| Compound | Symmetry | experiment | Theory | Result |
|---|---|---|---|---|
| wurtzite CdO | P63mc | CdO (Fm-3m): volume 12.95 Å³/atom (diffraction) | r²SCAN | atomic volume 16.2 Å^3/atom |
| ZnAl2 | P-3m1, No. 164 | - | r²SCAN+D4 | shear elastic modulus 32 GPa; Young's modulus 86 GPa |